tetragonal CuAl<sub>2</sub>AsS<sub>2</sub> (I-4m2, tetragonal)
functional: N12
remark: without LO-TO splitting
highest-frequency Γ mode without LO–TO splitting: 454 1/cm

Ga5Al3P8 (P3m1)
functional: GFN1-xTB (tight binding)
softest optical mode frequency at q = 0 (negative if unstable): 35.59 1/cm

KLi2Sb (Fm-3m)
functional: PBEsol
static dielectric constant κ: 16.8

orthorhombic Nb<sub>3</sub>Ru<sub>6</sub>Mn<sub>2</sub>Fe (Immm, orthorhombic)
functional: HSE06
mean atomic volume: 14.7 Å³/atom

cubic AuCu<sub>4</sub>Pd (F-43m, cubic)
functional: PBEsol
formation energy per atom: -0.02 eV per atom

tetragonal CsCuC<sub>2</sub> (P4/mmm, tetragonal)
functional: PBEsol
mean atomic volume: 27.5 Å³/atom

hexagonal YTlSSe (P-6m2, hexagonal), ε_[0001] = -3.6%, uniaxial
functional: PBEsol
mean atomic volume: 26.0 Å³/atom

C (Fd-3m)
functional: PET-OMAD-S (machine-learned potential)
directionally averaged lattice thermal conductivity κ<sub>L</sub> at 300 K: 2038 W/(m·K)
direction-averaged lattice contribution to the thermal conductivity at 300 K with every element isotopically pure: 2744 W/(m·K)
experiment: thermal conductivity = 2200 W/(m K) (300 K)

orthorhombic SrCuZn<sub>2</sub>In (Imm2, orthorhombic), with the lattice vectors of SrAgZn<sub>2</sub>In
functional: HSE06
calculated bandgap: 0.00 eV

trigonal AgAlSe<sub>2</sub> (P3m1, trigonal), ε_[1-100] = -1.5%, uniaxial
functional: PBE0
calculated bandgap: 2.53 eV
experiment: unstrained AgAlSe2 (chalcopyrite, I-42d): band gap = 2.55 eV

hexagonal LaSH (P6<sub>3</sub>/mmc, hexagonal)
functional: PET-OMat-S (machine-learned potential)
softest optical mode frequency at q = 0 (negative if unstable): 92.40 1/cm

rhombohedral GeBi<sub>2</sub>Te<sub>4</sub> (R-3m, rhombohedral)
functional: LDA
softest optical mode frequency at q = 0 (negative if unstable): 33.42 1/cm

Pb7S5Se2 (R3m)
functional: r2SCAN
formation energy per atom: -0.56 eV per atom

trigonal TaCrC (P3m1, trigonal)
functional: MACE-MPA-0 (machine-learned potential)
bulk modulus: 222 GPa

rhombohedral B<sub>3</sub>AlPSb<sub>3</sub> (R3m, rhombohedral)
functional: HSE06
density of electronic states g(E) within roughly 0.2 eV on either side of the Fermi level: 0.139 states/eV per atom

orthorhombic LiTiZnGa (Pmmm, orthorhombic)
functional: PET-MAD-S 1.6 (machine-learned potential)
remark: without LO-TO splitting
highest-frequency Γ mode without LO–TO splitting: 367 1/cm

tetragonal NbPt (P4/mmm, tetragonal)
functional: r2SCAN+SOC
density of electronic states g(E) within roughly 0.2 eV on either side of the Fermi level: 0.554 states/eV per atom
Fermi-surface average of v<sub>F</sub>: 6.296 10⁵ m/s

rhombohedral SrAg<sub>2</sub>Ga (R-3m, rhombohedral), ε_[1-100] = -1.6%, uniaxial
functional: HSE06
softest optical mode frequency at q = 0 (negative if unstable): 44.79 1/cm

Sr2PtSe (R-3m)
functional: PET-MAD-S 1.6+D3(BJ) (machine-learned potential)
formation energy per atom: -1.49 eV per atom

Ca4SeS5 (Cm)
functional: PBEsol
bulk modulus: 50 GPa

rhombohedral Cd<sub>4</sub>SnS<sub>4</sub>Te (R3m, rhombohedral)
functional: r2SCAN
softest optical mode frequency at q = 0 (negative if unstable): 41.71 1/cm

tetragonal Tl<sub>2</sub>AsBi (I-42d, tetragonal)
functional: PET-MAD-S 1.6 (machine-learned potential)
mean atomic volume: 35.4 Å³/atom

monoclinic ordered RuAl<sub>1.75</sub>In<sub>1.25</sub> (Cm, monoclinic)
functional: PET-OMAD-S (machine-learned potential)
polycrystalline shear wave velocity: 3.043 km s⁻¹
θ<sub>D</sub> from the mean sound velocity: 378.0 K

trigonal Hf<sub>2</sub>Mo<sub>3</sub>VC<sub>6</sub> (P3m1, trigonal)
functional: PBEsol
mean atomic volume: 10.5 Å³/atom